Calculated properties

CuTlF4 [R-3m] | PBE | magnetization M: 0.1 μB per atom
MgSnO2 [Pm] | rev-vdW-DF2 | cell parameter a: 5.444 Å | unit-cell edge length b: 3.312 Å | c: 7.057 Å | ρ: 4.569 g/cc | average nearest-neighbor distance: 1.998 Å | lattice angle β of the conventional cell: 91.21 °
MgAgCd2 [Fm-3m] | PET-OMat-S (machine-learned potential) | C11: 52.56 GPa | C12: 61.72 GPa | C44: 35.84 GPa
NaYIr5Ag5 [Cmm2] | MACE-MPA-0 (machine-learned potential) | volume: 19 Å³/atom
β-BiI [C2/m], +2.25% uniaxial strain along [100] | PBE+D3(BJ) | volume: 40 Å³/atom; vs experiment: unstrained BiI (C2/m): volume = 39.78 Å³/atom (diffraction)
ordered Ge0.625Si0.375 [P3m1] | GFN1-xTB (tight binding) (remark: doubtful: the gap is so narrow that the bands may be crossed or inverted) | calculated VBM–CBM gap: 0.1 eV
SnSi5 [Cmc21] | SevenNet-l3i5 (machine-learned potential) | bulk elastic modulus: 62 GPa
Mg2TlGaI8 [Cmmm] | PBEsol | formation energy per atom: -0.8 eV per atom
rhombohedral LaAlO3 [R-3c], +3% biaxial strain in the (11-20) plane, other dimensions held | PBE+D3(BJ) | harmonic mean of the directional hole effective masses: 1.374 mₑ
Os2GaP [P21] | LDA | calculated lowest direct band-gap energy E_dir: 0.257 eV
ordered Cd0.4Zn0.6Se0.6Te0.4 [R3m] | Stillinger-Weber (force field) | volume: 27 Å³/atom
B2 RuAl [Pm-3m], +1% biaxial strain in the (111) plane | PBE (remark: without LO-TO splitting) | maximum zone-center phonon frequency (no LO-TO splitting): 317 cm^-1
LiAg3O2 [Pn-3m] | MACE-MPA-0 (machine-learned potential) (remark: without LO-TO splitting) | maximum zone-center phonon frequency (no LO-TO splitting): 311 cm^-1
ZnSiN2 [R3m], -0.8% biaxial strain in the (0001) plane | PBE+D3(BJ) (remark: without LO-TO splitting) | maximum zone-center phonon frequency (no LO-TO splitting): 1016 cm^-1
NiSnTa2O8 [C2/m] | PBE (remark: doubtful) | electron effective mass: 3.73 mₑ
MnSbO3 [C2/m] | PBE+U | maximum spin magnetic moment on a single atom: 4.110 μB
W2MoGe3Si3 [Cm], +1.5% biaxial strain in the (001) plane, other dimensions held | SevenNet-l3i5 (machine-learned potential) | energy relative to the unstrained structure: 8.795 meV/atom | mean in-plane normal stress in the tension-positive convention: 6.153 GPa
ordered AlSb0.25As0.75 [P-43m] | GFN1-xTB (tight binding) | bulk elastic modulus: 68 GPa
ordered Hf0.25Zr0.25Ti0.5O2 [P-4m2], -1.6% biaxial strain in the (110) plane | AM05 | energy relative to the unstrained structure: 3.695 meV/atom | mean in-plane normal stress in the tension-positive convention: -2.918 GPa
GaAl2 [P-3m1], +1.5% uniaxial strain along [0001] | PET-OMAD-S (machine-learned potential) | energy relative to the unstrained structure: 0.798 meV/atom | stress along the uniaxial loading direction (positive for tension): 0.995 GPa
Nb3Ge [Pm-3m] | LDA (remark: doubtful: it includes the strain energy of another functional's geometry) | formation energy per atom: -0.2 eV per atom
HgTe [F-43m], +3% shear strain between [110] and [001] | PBEsol | average nearest-neighbor distance: 2.814 Å | shortest Te–neighbor distance in the first coordination shell: 2.814 Å | longest Te bond length in the first coordination shell: 2.824 Å
ordered Cd0.75Hg0.25O [Pm-3m] | r²SCAN | DOS near EF (about ±0.4 eV): 0.074 states/eV per atom
ordered MgS0.875Se0.125 [P3m1] | PBE+D3 | electron effective mass: 0.26 mₑ
cubic antiperovskite Mn3ZnC, spins ferromagnetic | TPSS | magnetization M: 1.4 μB per atom; vs experiment: Mn3ZnC (cubic perovskite, Pm-3m): saturation moment per atom = 0.942 μB (ferromagnetic cubic phase, extrapolated from 231 K)
KScZr2O6 [P4/mmm] | SevenNet-l3i5 (machine-learned potential) | formation energy per atom: -2.8 eV per atom
Cu2Sb-type MnAlGe, -3% uniaxial strain along [001] | PET-OMat-S (machine-learned potential) | volume: 15 Å³/atom; vs experiment: unstrained MnAlGe (P4/nmm): volume = 15.15 Å³/atom (diffraction)
TiWO5 [Pmm2], -0.8% uniaxial strain along [010] | r²SCAN | volume: 13 Å³/atom
IrCu4Al7 [Pmmm] | PBE | volume: 16 Å³/atom
LuI2 [Fm-3m] | PBEsol | ρ: 7.235 g/cc | average nearest-neighbor distance: 3.173 Å | cell parameter a: 7.329 Å | ⟨dNN⟩ (I site, 4-fold coordination): 3.173 Å
Ba2TiNbO6 [P4/mmm], at 10 GPa | AM05 | DOS near EF (about ±0.2 eV): 0.183 states/eV per atom
ordered Ge0.5Si0.5O2 [P2] | HSE06@PBE | calculated lowest direct band-gap energy E_dir: 6.429 eV